Simulation summary

PET-OMAD-S (machine-learned potential) gives RbI in F-43m a cell volume per atom of 68.1 A^3/atom. Experiment gives RbI (Fm-3m) a volume of 49.21 Å³/atom (diffraction).
r2SCAN+rVV10 gives Mg3Hf3Ir3In2Ga in Imm2 a cell volume per atom of 17.0 A^3/atom.
DFT-PBEsol gives LiSc2TaO6 in R3 ((0001) in-plane biaxial strain of +2.25%) a cell volume per atom of 11.8 A^3/atom.
DFT-r2SCAN predicts that Ca2PbSe3 in P-3m1 has a cell volume per atom of 27.4 A^3/atom.
DFT-r2SCAN gives ordered Sc0.75Al0.25N in C2/m a cell volume per atom of 10.7 A^3/atom.
OFR2 predicts that Zn3Se2Te in Imm2 has a cell volume per atom of 24.1 A^3/atom.
rVV10 gives WMo2STe4Se in Cm a cell volume per atom of 24.7 A^3/atom.
r2SCANh gives In2Ga2AlP5 in Imm2 a cell volume per atom of 22.2 A^3/atom.